Simulation summary

NaCl-type CuCl
functional: HSE06
calculated band gap: 2.44 eV
expt.: CuCl (F-43m): band gap 3.4 eV